Sr3Ga3Ge2NbO14 (P321, #150); HSE06 hybrid DFT; calculated bandgap energy 5.15 eV
Cu2ZnSnTe3Se (Cm, #8); HSE06 hybrid DFT; calculated bandgap energy 0.39 eV
KLaSiSe4 (P21, #4); r2SCAN+rVV10; calculated bandgap energy 2.56 eV
SrHfO3 (Cmcm, #63); HSE06 hybrid DFT; calculated bandgap energy 5.64 eV; vs measured: SrHfO3 (cubic perovskite, Pm-3m): band gap = 6.1 eV
chalcopyrite CdSiSb2; HSE06+D3; calculated bandgap energy 1.22 eV
MgO (Fm-3m); PBE0; calculated bandgap energy 7.30 eV; vs measured: band gap = 7.8 eV (direct)
B1 PbS; HSE06 hybrid DFT; calculated bandgap energy 0.84 eV; vs measured: band gap = 0.41 eV (direct)
Mg3In2S6 (R3, #146); r2SCAN meta-GGA; calculated bandgap energy 2.09 eV
geikielite (MgTiO3) (R-3, #148); DD-RSH-CAM; calculated bandgap energy 6.77 eV; vs measured: band gap = 3.7 eV (298 K)
Ga2Te3 (Cc, #9); HSE06 hybrid DFT; calculated bandgap energy 1.28 eV; vs measured: Ga2Te3 (sphalerite, F-43m): band gap = 1.35 eV (298 K)
Y4Ge2N (I4/mmm, #139); r2SCAN meta-GGA; calculated bandgap energy 0.00 eV
V6O13 (C2, #5); HSE06 hybrid DFT; calculated bandgap energy 1.78 eV; vs measured: V6O13 (phase not stated): band gap = 0.12 eV (100 K, insulating phase, approximate, angle-integrated photoemission gap, soft X-ray photoemission)
Na8Si7O18 (R-3m, #166); r2SCAN meta-GGA; calculated bandgap energy 5.40 eV
NaRhSe2 (R-3m, #166); HSE06 hybrid DFT; calculated bandgap energy 1.63 eV
AgBi5S8 (F-43m, #216); HSE06 hybrid DFT; calculated bandgap energy 2.09 eV
huanzalaite (MgWO4); r2SCAN+rVV10; calculated bandgap energy 3.80 eV; vs measured: band gap = 4.06 eV (wolframite, direct, optical absorption)
Zn2Ge2AsP3 (C2, #5); HSE06 hybrid DFT; calculated bandgap energy 1.79 eV
CaLaMgTaO6 (P21); r2SCAN+rVV10; calculated bandgap energy 4.81 eV
CaSiO3 (P21/c, #14); r2SCAN meta-GGA; calculated bandgap energy 5.71 eV
Ba8W7MoN24 (P1, #1); HSE06 hybrid DFT; calculated bandgap energy 2.23 eV
gamma-Mg2GeO4; HSE06 hybrid DFT; calculated bandgap energy 5.24 eV; vs measured: Mg2GeO4 (spinel, Fd-3m): optical gap = 5.1 eV (film, spectroscopic ellipsometry)
pyrochlore Nd2Ir2O7, NM calculation; r2SCAN meta-GGA (remark: 4f levels left out); calculated bandgap energy 0.00 eV; vs measured: Nd2Ir2O7 (pyrochlore, Fd-3m): band gap = 0.04 eV (5 K, optical conductivity)
In8RuSi7O28 (Cm); B3LYP; calculated bandgap energy 2.58 eV
Rb2As3 (Fmmm, #69); HSE06 hybrid DFT; calculated bandgap energy 0.94 eV